W4TaHfC4 [P2/m] / DFT-PBEsol / density: 15.90 g/cm³ / mean distance to the nearest neighbour: 2.137 Å / lattice constant a: 5.293 Å / lattice constant b: 3.050 Å / lattice constant c: 7.607 Å / β of the conventional cell: 103.6 °
AuGaTe2 [I-42d] / DFT-r2SCAN / density: 7.205 g/cm³ / mean distance to the nearest neighbour: 2.675 Å / lattice constant a: 6.260 Å / lattice constant c: 12.28 Å / mean distance from the Au site to its 4 nearest neighbours: 2.731 Å
BaB2SiO6 [R-3] / DFT-r2SCAN / density: 4.263 g/cm³ / mean distance to the nearest neighbour: 1.551 Å / lattice constant a: 4.766 Å / lattice constant c: 16.82 Å / mean distance from the Ba site to its 6 nearest neighbours: 2.718 Å
SnPd2Zr [P63/mmc] / DFT-r2SCAN / density: 9.457 g/cm³ / mean distance to the nearest neighbour: 2.746 Å / lattice constant a: 4.480 Å / lattice constant c: 8.543 Å / mean distance from the Sn site to its 6 nearest neighbours: 2.696 Å
V2Zr2CN3 [Pm] / DFT-r2SCAN / density: 6.646 g/cm³ / mean distance to the nearest neighbour: 2.107 Å / lattice constant a: 5.346 Å / lattice constant b: 3.096 Å / lattice constant c: 5.470 Å / β of the conventional cell: 110.9 °
Au2RbCsF8 [Imm2] / DFT-r2SCAN / density: 5.864 g/cm³ / lattice constant b: 6.558 Å / lattice constant c: 12.40 Å / mean distance from Cs to its 12 nearest neighbours: 3.147 Å / mean distance from Rb to its 12 nearest neighbours: 3.129 Å
Ga2Al2NAs3 [Cm] / DFT-r2SCAN / density: 4.667 g/cm³ / mean distance to the nearest neighbour: 2.208 Å / lattice constant a: 12.58 Å / lattice constant b: 3.767 Å / lattice constant c: 6.602 Å / β of the conventional cell: 100.6 °
In2ZnLaAl [I4mm] / DFT-r2SCAN / density: 6.573 g/cm³ / mean distance to the nearest neighbour: 2.756 Å / lattice constant a: 4.552 Å / lattice constant c: 11.24 Å / mean distance from the Al site to its first shell of neighbours: 2.423 Å
AlAsO4 [I41md] / DFT-r2SCAN / density: 5.124 g/cm³ / mean distance to the nearest neighbour: 1.818 Å / lattice constant a: 6.162 Å / lattice constant c: 5.665 Å / shortest distance from Al to another atom: 1.864 Å [observed: AlAsO4 (trigonal, P3121): density = 3.359 g/cm³]
Fr2RbBiH6 [Fm-3m] / DFT-HSE06 / density: 4.977 g/cm³ / mean distance to the nearest neighbour: 2.509 Å / lattice constant a: 9.987 Å / mean distance from H to its nearest neighbour: 2.168 Å
cubic AlP, +1% uniaxial deformation along [110] / DFT-r2SCAN / density: 2.337 g/cm³ / mean distance to the nearest neighbour: 2.370 Å / shortest distance from P to its first shell of neighbours: 2.370 Å / longest distance from P to its first shell of neighbours: 2.377 Å / mean transverse strain: -0.249 % [observed: unstrained AlP (cubic, F-43m): density = 2.4 g/cm³ (300 K)]
AlPdYSi2 [I-4m2] / DFT-r2SCAN / density: 5.447 g/cm³ / mean distance to the nearest neighbour: 2.534 Å / lattice constant a: 4.002 Å / lattice constant c: 10.60 Å / mean distance from the Y site to its 16 nearest neighbours: 3.189 Å
Sn2HgNiY [I-4m2] / DFT-r2SCAN / density: 8.682 g/cm³ / mean distance to the nearest neighbour: 2.828 Å / lattice constant a: 4.336 Å / lattice constant c: 11.91 Å / mean distance from the Sn site to its 5 nearest neighbours: 2.707 Å
AuMgBi [P3m1] / DFT-PBEsol / density: 10.26 g/cm³ / mean distance to the nearest neighbour: 2.802 Å / lattice constant a: 4.591 Å / lattice constant c: 3.813 Å / mean distance from the Mg site to its 3 nearest neighbours: 2.731 Å
KAg2InCl6 [R-3] / DFT-r2SCAN / density: 3.346 g/cm³ / mean distance to the nearest neighbour: 2.634 Å / lattice constant a: 6.771 Å / lattice constant c: 21.84 Å / mean distance from the Ag site to its 9 nearest neighbours: 3.149 Å
GaMoB4 [P6/mmm] / DFT-r2SCAN / density: 6.105 g/cm³ / mean distance to the nearest neighbour: 1.994 Å / lattice constant a: 3.000 Å / lattice constant c: 7.290 Å / mean distance from the Ga site to its 12 nearest neighbours: 2.620 Å
Pt2Hf2S2Te5Se [Cm] / DFT-PBEsol / density: 8.774 g/cm³ / mean distance to the nearest neighbour: 2.569 Å / lattice constant a: 12.23 Å / lattice constant b: 7.511 Å / lattice constant c: 8.754 Å / β of the conventional cell: 134.0 °
L12 Ni3Sn [Pm-3m] / DFT-r2SCAN / density: 9.757 g/cm³ / mean distance to the nearest neighbour: 2.608 Å / lattice constant a: 3.688 Å / mean distance from the Sn site to its 12 nearest neighbours: 2.608 Å [observed: a = 3.735 Å (diffraction)]
Al5Rh4Co [P4/m] / DFT-r2SCAN / density: 7.829 g/cm³ / mean distance to the nearest neighbour: 2.527 Å / lattice constant a: 6.590 Å / lattice constant c: 2.957 Å / mean distance from the Co site to its 8 nearest neighbours: 2.500 Å
ScInAu2Se3S [P1] / DFT-r2SCAN / density: 6.899 g/cm³ / mean distance to the nearest neighbour: 2.455 Å / lattice constant a: 4.375 Å / lattice constant b: 6.811 Å / lattice constant c: 7.517 Å / mean distance from the Au site to its 4 nearest neighbours: 2.691 Å
In4S4TeSe [Imm2] / DFT-r2SCAN / density: 4.152 g/cm³ / mean distance to the nearest neighbour: 2.511 Å / lattice constant a: 7.428 Å / lattice constant b: 7.602 Å / lattice constant c: 11.25 Å / mean distance from the In site to its 4 nearest neighbours: 2.549 Å
Al2Zn2CaBa [P-3m1] / DFT-r2SCAN / density: 3.974 g/cm³ / mean distance to the nearest neighbour: 2.913 Å / lattice constant a: 4.646 Å / lattice constant c: 8.095 Å / mean distance from the Al site to its 3 nearest neighbours: 2.683 Å
VTa2Si6 [C222] / DFT-r2SCAN / density: 7.750 g/cm³ / mean distance to the nearest neighbour: 2.516 Å / lattice constant a: 4.680 Å / lattice constant b: 8.213 Å / lattice constant c: 6.481 Å / mean distance from the Ta site to its 10 nearest neighbours: 2.671 Å
GeIrF6 [R-3] / DFT-PBEsol / density: 5.742 g/cm³ / mean distance to the nearest neighbour: 1.982 Å / lattice constant c: 14.21 Å